Calculations on monoclinic SnGeSi2O8 (Pm, monoclinic) with MACE-MPA-0 (machine-learned potential) yield a volume of 9.5 Å³ per atom.
Calculations on CdB2ZrO6 (R-3) (+2% biaxial strain in the (0001) plane) with PBEsol yield a volume of 11.0 Å³ per atom.
Calculations on rhombohedral LiOH (R3m, rhombohedral) with PBE+D3(BJ) yield a volume of 7.5 Å³ per atom. Measurements on LiOH (P4/nmm) find a volume of 9.08 Å³/atom (diffraction).
With PBEsol, we obtain for monoclinic HfTiO4 (C2/m, monoclinic) (+1.5% axial strain in the [010] direction) a volume of 12.8 Å³ per atom.
Calculations on cubic CdNiO2 (Fd-3m, cubic) with MACE-MPA-0 (machine-learned potential) yield a volume of 11.4 Å³ per atom.
With MACE-MPA-0 (machine-learned potential), we obtain for Sn3Ge6Si (R3m) (+0.5% biaxial strain in the (0001) plane) a volume of 26.6 Å³ per atom.
With LDA, we obtain for orthorhombic NbMoCSi (Pmm2, orthorhombic) a volume of 13.2 Å³ per atom.
With rev-vdW-DF2, we obtain for SnCdO2 (Cm) a volume of 15.6 Å³ per atom.
With PET-OMAD-S (machine-learned potential), we obtain for orthorhombic Ag3Cu3SnSb (Pmm2, orthorhombic) (+1% equibiaxial strain in (001)) a volume of 16.5 Å³ per atom.
Calculations on tetragonal Ca2BiNbO6 (P4/mmm, tetragonal) with PBE yield a volume of 15.2 Å³ per atom.
Calculations on Fe2Co3Pt3 (R-3m) with PBEsol yield a volume of 12.7 Å³ per atom.
With PBEsol, we obtain for monoclinic ZrTaNb4N6 (C2/m, monoclinic) (2.5 GPa) a volume of 10.6 Å³ per atom.